Compound  Space group  System  Method  Volume [Å³ per atom]  experimental value
CaN2SrZn  I4mm, no. 107  -  DFT-LDA  16.6  -
alpha-quartz O2Si  P3_221, no. 154  under an applied pressure of 4 GPa  DFT (PBEsol)  11.7  O2Si (P3221) at ambient pressure: volume 12.58 Å³/atom (298 K, diffraction)
Al2LaNi  Cmcm, no. 63  -  PET-OMat-S (machine-learned potential)  19.8  -
RhPt5  Cmmm  +3% biaxial strain in the (010) plane  HSE06 hybrid DFT  15.0  -